Sr2NiSi2 (C2/m) by r²SCAN => D_calc 3.84 g/cm3, energy above the lowest-energy combination of other phases 99 meV per atom, cohesive energy (E_coh) 3.97 eV/atom, density of states at the Fermi energy 0.58 per eV per atom
Cs2Cu2TiSnO6 (P2/c) by r²SCAN+rVV10 => mean atomic volume 19 A^3/atom
Nd2O3 (Ia-3) by r²SCAN0 => mean atomic volume 17 A^3/atom; vs measured: volume 16.97 Å³/atom (diffraction)
Ba5BeTa24O66 (P1) by r²SCAN => formation enthalpy -3.1 eV/atom
Ni5Zn4Ge2 (Immm) by r²SCAN => mean atomic volume 12 A^3/atom
(0001) HfTa2AlB4 surface (P6_3/mmc) by r²SCAN => surface energy per unit area 2.6 J m-2
GeO(SeO4) (C2/c) by HSE06 with spin-orbit coupling where it matters, over all directions => electron effective mass m* 0.43 m_e
CsAs2S3 (Imm2) by r²SCAN+rVV10 => net spin moment 0.0 μ_B/atom